Pb5SeTe4 (space group C2/m), +1% isotropic strain within the (010) plane by DFT-HSE06 => volume 33.9 Å³ per atom
NiCu2 (space group P-62m) by r2SCAN+rVV10 => volume 11.0 Å³ per atom
BiAlS3 (space group P21/m) by DFT-r2SCAN => volume 23.7 Å³ per atom
Al2N (space group R-3m) by DFT (LDA) => volume 10.7 Å³ per atom
lanthanum orthoantimonate (space group I41/a) by DFT-PBEsol => volume 14.1 Å³ per atom
CoNi2 (space group Fmmm) by EAM (force field) => volume 11.0 Å³ per atom
Mg2Zn3Al (space group R-3m), +0.8% isotropic strain within the (0001) plane by N12 => volume 16.9 Å³ per atom
TaW3Nb2 (space group Cmm2) by DFT (LDA) => volume 16.2 Å³ per atom
hexagonal LiO (space group P63/mmc) by DFT-PBEsol => volume 8.0 Å³ per atom [experiment: volume = 8.37 Å³/atom (diffraction)]
TiMoIr3Co3 (space group P-4m2) by SevenNet-0 (machine-learned potential) => volume 13.3 Å³ per atom
SrZrPt2 (space group P4/mmm) by vdW-DF2 => volume 23.7 Å³ per atom
NiIn4 (space group Pm-3m) by rev-vdW-DF2 => volume 24.7 Å³ per atom